Simulation summary

DFT (r2SCAN) gives cubic Sr2Ca6IrPt (Fm-3m) an atomic volume of 36.7 Å³ per atom.
DFT (r2SCAN) predicts that cubic Ta6MnIn (Pm-3) has an atomic volume of 17.8 Å³ per atom.
r2SCAN+rVV10 predicts that orthorhombic Rb2LiCaCl5 (Cmc2_1) has an atomic volume of 27.9 Å³ per atom.
DFT (r2SCAN) predicts that Cu6Ge (R-3m) has an atomic volume of 12.0 Å³ per atom.
DFT (r2SCAN) gives hexagonal HfPdGa (P-62m) an atomic volume of 17.1 Å³ per atom. Experimentally, HfPdGa (P-62c) has a volume of 16.99 Å³/atom (293 K, diffraction).
DFT (r2SCAN) gives orthorhombic HfPd2Pt (Cmcm) an atomic volume of 15.9 Å³ per atom.
DFT (r2SCAN) gives Zn3Ga2Cr12S24 (I-4m2) an atomic volume of 18.2 Å³ per atom.
DFT (r2SCAN) predicts that FeRh2Pt5 (Fmmm) has an atomic volume of 14.7 Å³ per atom.
DFT (r2SCAN) predicts that tetragonal Sc2Mg2Tc (I4/mmm) has an atomic volume of 20.9 Å³ per atom.
DFT (r2SCAN) gives rhombohedral Nb2V3W (R-3m) an atomic volume of 15.7 Å³ per atom.
DFT (r2SCAN) gives tetragonal LaFeCN (P4/nmm) an atomic volume of 12.7 Å³ per atom.
r2SCAN+rVV10 predicts that Na6GeBr8 (Fm-3m) has an atomic volume of 27.1 Å³ per atom.
DFT (r2SCAN) gives Ni2PtP (Cmcm) an atomic volume of 11.9 Å³ per atom.
r2SCAN+rVV10 predicts that orthorhombic RbTlAu2Se2 (Amm2) has an atomic volume of 29.7 Å³ per atom.
DFT (r2SCAN) gives Zr10Ga3Sb3 (P-62m) an atomic volume of 21.4 Å³ per atom.
DFT (r2SCAN) gives orthorhombic Ti6Fe5Zn (Immm) an atomic volume of 13.7 Å³ per atom.